Simulation summary

Crystal & Space group & Case & Theory & Remark & Result & observed \\
\hline
Lu2Si2O7 & C2/m & Cr substituting for Si, 1 in 6 & DD-RSH-CAM & - & calculated widest gap near the Fermi level 7.483 eV; calculated gap between filled and empty levels 7.483 eV; net spin moment of the cell 2 μB; largest spin moment on one atom 1.747 μB & undoped Lu2Si2O7 (C2/m): optical gap = 7.15 eV (10 K, exciton peak in synchrotron VUV luminescence excitation) \\
tetragonal BaTiO3 & P4mm & - & HSE06 & - & calculated widest gap near the Fermi level 3.366 eV; calculated gap between filled and empty levels 3.366 eV & band gap = 3.4 eV (bulk) \\
KMgSbCl6 & P312 & germanium replacing antimony, doped with 16.7% germanium & HSEsol & - & calculated widest gap near the Fermi level 2.238 eV; calculated gap between filled and empty levels 1.078 eV; net spin moment of the cell 1 μB; largest spin moment on one atom 0.296 μB & - \\
HgZnSTe & P2 & antimony replacing tellurium (next to 1 Hg and 3 Zn), doped with 8.33% antimony & rVV10 & - & calculated widest gap near the Fermi level 0.422 eV; calculated gap between filled and empty levels 0.000 eV & - \\
β-KSiH3 & Pnma & - & PBE0 & - & calculated widest gap near the Fermi level 4.015 eV; calculated gap between filled and empty levels 4.015 eV & - \\
In6GaSb7 & P1 & - & HSE06 & - & calculated widest gap near the Fermi level 0.387 eV; calculated gap between filled and empty levels 0.387 eV & - \\
wurtzite CdSe & P63mc & Ti substituting for Cd, 5.56% Ti & DD-RSH-CAM & doubtful & calculated widest gap near the Fermi level 1.047 eV; calculated gap between filled and empty levels 1.047 eV; net spin moment of the cell 2 μB & undoped CdSe (P63mc): band gap = 1.74 eV (300 K) \\
InGaAl2O6 & R3m & zinc replacing gallium, on 1 of 4 sublattice sites & DD-RSH-CAM & - & calculated widest gap near the Fermi level 2.774 eV; calculated gap between filled and empty levels 2.676 eV; net spin moment of the cell 1 μB; largest spin moment on one atom 0.732 μB & - \\
Sr2ZnO3 & Pnma & S substituting for O (site 1 of 3), 1 in 24 & r2SCAN & - & calculated widest gap near the Fermi level 3.238 eV; calculated gap between filled and empty levels 3.238 eV & - \\
WZ AlAs & - & - & LDA & - & calculated widest gap near the Fermi level 1.645 eV; calculated gap between filled and empty levels 1.645 eV & AlAs (F-43m): band gap = 2.23 eV (4 K) \\
LiLa2FeO6 & R-3 & copper replacing iron, on 1 of 4 sublattice sites & r2SCAN & not the ground state & calculated widest gap near the Fermi level 1.022 eV; calculated gap between filled and empty levels 1.022 eV & - \\
NiTe2V2O10 & P-1 & neutral oxygen vacancy (next to 1 Ni and 2 Te), calculated in a cell of 30 atoms & MS1 & - & calculated widest gap near the Fermi level 0.868 eV; calculated gap between filled and empty levels 0.868 eV & - \\
Cd4Zn3S6Se & R3m & - & HSE06 & - & calculated widest gap near the Fermi level 1.714 eV; calculated gap between filled and empty levels 1.714 eV & - \\
RbPtO6I & P312 & neutral oxygen self-interstitial, calculated in a cell of 27 atoms & vdW-DF-cx & - & calculated widest gap near the Fermi level 1.752 eV; calculated gap between filled and empty levels 1.752 eV & - \\
CaOBr & - & Cl substituting for Br in a sheet, 1 in 8 & HSE06 & - & calculated widest gap near the Fermi level 4.905 eV; calculated gap between filled and empty levels 4.905 eV & - \\
SrCa4O5 & C2/m & S substituting for O (next to 4 Ca and 2 Sr), 1 in 15 & HSE06 & - & calculated widest gap near the Fermi level 4.746 eV; calculated gap between filled and empty levels 4.746 eV & - \\
MgCd2HgS4 & I-42m & copper replacing magnesium, on 1 of 4 sublattice sites & HSE06 & doubtful: differences from other cells or methods may come from unequal k-meshes, smearings or other settings & calculated widest gap near the Fermi level 1.348 eV; net spin moment of the cell 1 μB; largest spin moment on one atom 0.324 μB & - \\
Mg2CuInSe4 & Cm & - & LDA+U & - & calculated widest gap near the Fermi level 0.226 eV; calculated gap between filled and empty levels 0.226 eV & - \\
Ga4Al3P7 & Imm2 & neutral phosphorus vacancy (site 1 of 4), calculated in a cell of 28 atoms & r2SCAN+D3(BJ)-ATM & - & calculated widest gap near the Fermi level 0.462 eV; calculated gap between filled and empty levels 0.000 eV & - \\
HfZrSnS6 & - & 2D sheet & HSE06 & - & calculated widest gap near the Fermi level 1.650 eV; calculated gap between filled and empty levels 1.650 eV & - \\
chalcopyrite ZnSiP2 & I-42d & lead replacing silicon, doped with 10% lead & HSE06 & - & calculated widest gap near the Fermi level 2.059 eV; calculated gap between filled and empty levels 2.059 eV & undoped ZnSiP2 (chalcopyrite, I-42d): band gap = 2.07 eV \\
CaBiO3 & R3 & sodium replacing calcium (site 2 of 2), doped with 25% sodium & HSE06 & doubtful: the cell isn't fully relaxed & calculated widest gap near the Fermi level 1.556 eV; calculated gap between filled and empty levels 0.644 eV; net spin moment of the cell 1 μB; largest spin moment on one atom 0.163 μB & - \\
LaGaSe2 & Pmc2_1 & - & HSE06 & - & calculated widest gap near the Fermi level 1.002 eV; calculated gap between filled and empty levels 1.002 eV & - \\
CuGaBr4 & I-4 & tellurium replacing bromine, on 1 of 20 sublattice sites & HSE06 & - & calculated widest gap near the Fermi level 1.721 eV; calculated gap between filled and empty levels 1.525 eV; net spin moment of the cell 1 μB & - \\